Computed values

* Cs2GeCl6 (cesium hexachlorogermanate) in Fm-3m, #225: PBE0@PBE computed smallest direct gap 4.271 eV
* rh-indium(III) oxide: TASK computed smallest direct gap 2.719 eV; vs experiment: In2O3 (Ia-3): band gap 2.6 eV
* Ba4P2FCl in C2/m, +1% biaxial strain in the (010) plane: DFT (PBE) computed smallest direct gap 1.081 eV
* 2H-WSe2 in P63/mmc: PBE0 computed smallest direct gap 2.839 eV; vs experiment: smallest direct gap 1.69 eV (0 K, reflectance of the A exciton)
* Ga2AlN3 in P3m1, #156, +1.5% equibiaxial strain in (0001), other strain components zero: GLLB-SC computed smallest direct gap 3.398 eV; vs experiment: Ga2AlN3 (alloy, P63mc): band gap 4.09 eV (film, photoluminescence peak)
* MgScGaSnN4 in Pm, #6, ε_biax = +1.2% in the (100) plane: DFT (PBE) computed smallest direct gap 1.093 eV
* Al6P5As in P-4m2, #115: PBE0@PBE computed smallest direct gap 2.843 eV
* CaPbHf2O6 in Amm2: DFT (PBEsol) computed smallest direct gap 3.288 eV
* Zn2SeTe in P3m1, #156: DFT (PBEsol) computed smallest direct gap 0.468 eV; vs experiment: ZnSe0.5Te0.5 (alloy, F-43m): band gap 2.3 eV
* LaNbO4 (lanthanum niobate) in P21, #4: HSE03 computed smallest direct gap 4.788 eV; vs experiment: LaNbO4 (monoclinic fergusonite, C2/c): band gap 4.35 eV (powder, UV-vis diffuse reflectance)
* BaPbTiSnO6 in F-43m, #216, under uniaxial strain of +2.4% in the [001] direction, other dimensions fixed: mBJ computed smallest direct gap 2.923 eV
* Bi3InSeSTe4, nanosheet: PBE0@PBE computed smallest direct gap 2.331 eV
* Cs2SiP2 in Ibam, #72: HSE06@PBE computed smallest direct gap 2.379 eV
* SiGe in P-6m2, #187, ε_biax = +1.6% in the (0001) plane: DFT (r2SCAN) computed smallest direct gap 0.554 eV
* MgCdZn2O4 in P3m1, at 8 GPa: HSE06@PBE computed smallest direct gap 2.083 eV
* Zn4SiGe3N8 in P1, #1, under uniaxial strain of +2.4% in the [010] direction: PBE0@PBE computed smallest direct gap 4.059 eV
* PbAl2HfO6 in I-42m, #121: HSE06@PBE computed smallest direct gap 4.587 eV
* InAl4P5 in R3m, #160, under uniaxial strain of +1% in the [0001] direction, other dimensions fixed: DFT (PBEsol) computed smallest direct gap 1.939 eV
* ScSi2TaO8 in I-4m2, #119, +1.5% equibiaxial strain in (110), other strain components zero: r2SCANh computed smallest direct gap 5.170 eV
* LaLuAl2O6 in Imm2, #44, ε_biax = -1.5% in the (100) plane: PBEsol+D3(BJ) computed smallest direct gap 4.339 eV
* PbBi2Se4, nanosheet, uniaxially strained in-plane by +3%, normal to a shortest lattice vector: DFT (PBE) computed smallest direct gap 1.158 eV
* ScAl2N3 in Cmc21: B3LYP computed smallest direct gap 4.677 eV
* high quartz (silicon dioxide), [11-20]–[1-100] shear strain: +1.5%: DFT (PBEsol) computed smallest direct gap 5.636 eV; vs experiment: unstrained SiO2 (P42/mnm): optical gap 8.75 eV (single crystal, 290 K, optical absorption threshold)
* KY2AgO4 in C2/m, #12, -2.4% equibiaxial strain in (010), other strain components zero: HSE06@PBE computed smallest direct gap 4.339 eV
* GeSiO4 in F-43m, #216: DFT (PBEsol) computed smallest direct gap 4.325 eV
* MgIn2TiS6 in R3, #146: DFT (PBEsol) computed smallest direct gap 1.062 eV
* SnGeSb4Te8, nanosheet, strained +4% along both in-plane axes: hybrid DFT (HSE06) computed smallest direct gap 0.908 eV
* CdHgZnSe3 in P3m1: PBE+D3(BJ) (remark: doubtful: the gap is so narrow that the bands may be crossed or inverted) computed smallest direct gap 0.104 eV
* W2S3Se in Cm, #8, at 4 gigapascals: PBE0@PBE computed smallest direct gap 2.603 eV
* β-gallium(III) nitride: GW (G0W0 from LDA) computed smallest direct gap 2.747 eV; vs experiment: band gap 3.23 eV (zincblende, 298 K)
* Mg2SSe in P-4m2: hybrid DFT (HSE06) computed smallest direct gap 3.745 eV
* Hf3ZrO8 in I-42m, #121: WC computed smallest direct gap 4.362 eV